DFT results

Task: estimate the PET-OMat-S (machine-learned potential) result for rutile CrO2 (space group P42/mnm).
Answer: volume 10.0 Å³ per atom
Measurements on it find a volume of 9.50 Å³/atom (diffraction).

Task: estimate the PET-OMat-S+D3(BJ) (machine-learned potential) result for rhombohedral Sc₂In₂AlN₅ (space group R3m, #160) (-0.8% (0001) biaxial strain).
Answer: volume 11.1 Å³ per atom

Task: estimate the r2SCAN result for In4Al2P3Sb3 (space group P3m1) (+2.25% uniaxial strain along [0001]).
Answer: volume 28.8 Å³ per atom

Q: What does r2SCAN give for tetragonal Fe₉Co₃O₁₆ (space group P4̄m2, #115)?
A: The largest spin moment on one atom is 4.050 μB.

Task: estimate the PBE result for a 2D slab of ZrPtS₂Se₂.
Answer: lattice constant a 3.693 Å, lattice constant b 6.050 Å, mean distance to the nearest neighbour 2.492 Å, height between the outermost atoms 3.314 Å, shortest distance from Zr to its first shell of neighbours 2.507 Å and longest distance from Zr to its first shell of neighbours 2.771 Å

Task: estimate the optB88-vdW result for copper.
Answer: density of states within about 0.2 eV of the Fermi level 0.304 states/eV per atom, mean Fermi velocity 11.02 10⁵ m/s, shear modulus (Hill average) 46.38 GPa, Young's modulus (Hill average) 125.1 GPa, elastic constant C11 171.1 GPa and elastic constant C12 121.3 GPa
As measured, it has a shear modulus of 44.1 GPa (291 K), a Young's modulus of 130 GPa (fcc, 298 K), a C11 of 168.4 GPa (single crystal, 300 K) and a C12 of 123 GPa (fcc, single crystal, 298 K).

Q: What does GW (G0W0 from PBE) give for hexagonal NaNbS₂ (space group P6₃/mmc, #194) (ε_biax = -2.25% in the (0001) plane, all other strains zero)?
A: The computed band gap is 1.07 eV.

Q: What does PBE give for hexagonal WSiC₂ (space group P6₃mc, #186) (-1.5% (0001) biaxial strain)?
A: The computed band gap is 0.00 eV.

Task: estimate the PBE result for LiNbO2 (space group P3m1) (remark: doubtful: it includes the strain energy of another functional's geometry).
Answer: formation energy -2.17 eV per atom

Q: What does rev-vdW-DF2 give for trigonal TaSiC₂ (space group P3m1, #156) (remark: doubtful: it includes the strain energy of another functional's geometry)?
A: The formation energy is -0.04 eV per atom.

Q: What does AM05+U give for hexagonal GdYN₂ (space group P6̄m2, #187)?
A: The computed band gap is 0.27 eV.

Task: estimate the PBE+D3(BJ) result for MgAl2SiO6 (space group P-3m1).
Answer: computed smallest direct gap 1.413 eV

Task: estimate the rVV10 result for trigonal TaW₃Se₄Te₄ (space group P3m1, #156).
Answer: density of states within about 0.4 eV of the Fermi level 0.243 states/eV per atom

Q: What does rigid-ion Morse (force field) give for monoclinic ZnSnSi₂O₇ (space group C2, #5)?
A: The shear modulus (Hill average) is 80.47 GPa and the Young's modulus (Hill average) is 206.6 GPa.

Q: What does revPBE give for rocksalt titanium carbide (space group Fm3̄m, #225)?
A: The density of states within about 0.2 eV of the Fermi level is 0.147 states/eV per atom.

Q: What does r2SCAN give for a 2D slab of tin monoxide (uniaxial strain of +1% parallel to the shortest primitive vector, no Poisson relaxation)?
A: The electron affinity is 2.34 eV.

Q: What does PBE give for GeTiO4 (space group P-421m) (+1.6% biaxial strain in the (001) plane)?
A: The lattice constant a is 4.624 Å, the lattice constant c is 5.872 Å, the density is 4.881 g/cm³, the mean distance to the nearest neighbour is 1.921 Å, the shortest distance from O to its first shell of neighbours is 1.907 Å and the longest distance from O to its first shell of neighbours is 2.023 Å.

Task: estimate the PBEsol result for GaSbN2 (space group P3m1) (on the lattice of GaAlN2).
Answer: mean distance to the nearest neighbour 1.874 Å and mean distance from the Sb site to its 4 nearest neighbours 2.086 Å

Q: What does PBEsol give for trigonal PtFe₂ (space group P3̄m1, #164)?
A: The density of states within about 0.2 eV of the Fermi level is 1.115 states/eV per atom, the mean Fermi velocity is 2.767 10⁵ m/s, the spin polarisation near the Fermi level is -69.20 % and the largest spin moment on one atom is 2.802 μB.

Q: What does r2SCAN give for Ba2SbVO6 (space group Amm2)?
A: The hole mass (harmonic mean over directions) is 1.696 m_e.

Task: estimate the PBE result for orthorhombic BC₂P (space group P222₁, #17) (-1.2% strain applied along the [100] axis).
Answer: computed smallest direct gap 0.877 eV

Task: estimate the PBEsol result for orthorhombic HfNb₂TiO₈ (space group Cmm2, #35) (+3% (010) biaxial strain).
Answer: longest distance from Nb to its first shell of neighbours 2.099 Å and strain normal to the (010) plane -1.179 %

Q: What does LDA give for tetragonal Mg₆GaSn (space group P4/mmm, #123)?
A: The formation energy is -0.08 eV per atom.

Task: estimate the SevenNet-l3i5 (machine-learned potential) result for monoclinic Fe₅Co₂MnPtNi (space group Pm, #6).
Answer: volume 11.6 Å³ per atom